Calculated properties

According to r²SCAN+rVV10, Cl7 K1 Mn1 Ta1 [No. 131] has an atomic volume of 24.6 Å^3/atom.
At the r²SCAN+U level, Ba1 Co2 O4 Sr1 [No. 82] shows a ΔH_f of -2.03 eV atom⁻¹.
According to r2SCAN, KGeH3 (potassium germyl) [No. 160] has a ΔH_f of -0.16 eV atom⁻¹.
According to r2SCAN, Ba2 C1 O6 Si1 [No. 1] has a mass per unit volume of 4.26 g/cc, an E_hull (compound itself excluded from the hull) of 22 meV/atom and an E_coh of 6.16 eV atom⁻¹.
According to r2SCAN, Mn2 O5 Ra1 Y1 [No. 17] has a mass per unit volume of 6.79 g/cc, an E_hull (compound itself excluded from the hull) of 161 meV/atom and an E_coh of 5.52 eV atom⁻¹.
At the r²SCAN+D4 level, LiOH·3H2O [No. 1] shows an atomic volume of 6.7 Å^3/atom.
According to r²SCAN+rVV10, Cl1 I5 Zr3 [No. 12] has a mass per unit volume of 5.70 g/cc, an E_hull (compound itself excluded from the hull) of 15 meV/atom and an E_coh of 4.14 eV atom⁻¹.
At the r2SCAN level, F4 Pb1 Sr1 [No. 123] shows a net magnetic moment μ of 0.00 μ_B/atom.
According to r²SCAN+D4, P8 S19 [No. 146] has a calculated direct band gap of 1.85 eV.
According to HSE06, Li3 O8 Rh3 [No. 166] has a calculated band gap of 0.00 eV.
At the r2SCAN level, Gd1 Ge2 Ir2 [No. 129] shows an atomic volume of 17.9 Å^3/atom.
According to r²SCAN+U, As1 H1 Mn1 O3 [No. 4] has a ΔH_f of -1.51 eV atom⁻¹.
According to r2SCAN, BaRh3In2 [P6mm] (no spin) has a G-modulus of 45 GPa and a Young's modulus E of 117 GPa.
According to r2SCAN, Ir2 P3 Rh1 Th3 [No. 109] has an atomic volume of 20.0 Å^3/atom.
According to r2SCAN, Cu1 Fe1 Lu2 O5 [No. 31] has a largest site-resolved magnetic moment of 3.71 μ_B, a spontaneous magnetization of 0.00 T and an E(lowest non-FM order) − E(FM) of -226 meV per magnetic atom.
At the r2SCAN level, Se2 Sn1 Ta1 [No. 194] shows an atomic volume of 23.6 Å^3/atom.
According to r2SCAN, Li1 Mg1 Pt2 [No. 139] has a K_0 of 126 GPa.
At the r2SCAN level, HoMnO3 [P63cm] shows an atomic volume of 12.2 Å^3/atom. In experiments on it, the volume is 12.43 Å³/atom (diffraction).
At the r²SCAN+rVV10 level, Cr1 Cs1 Te2 [No. 166] shows a G-modulus of 22 GPa and a Young's modulus E of 55 GPa.
At the r2SCAN level, Pt3 Rh1 Zn4 [No. 139] shows an atomic volume of 13.8 Å^3/atom.
According to r2SCAN, Co2 Fe2 Ir3 Rh1 [No. 99] (remark: the magnetic order is undecided) has a net magnetic moment μ of 1.33 μ_B/atom.
According to PBE, Er1 F1 S1 [No. 62] (remark: 4f moments left out) has a net magnetic moment μ of 0.00 μ_B/atom.
According to r2SCAN, B2 F7 Tl1 [No. 166] has a clamped-ion permittivity ε_∞ computed with the r2SCAN functional of 1.99.
At the r2SCAN level, In1 Na1 Pb1 [No. 129] shows a ΔH_f of -0.21 eV atom⁻¹.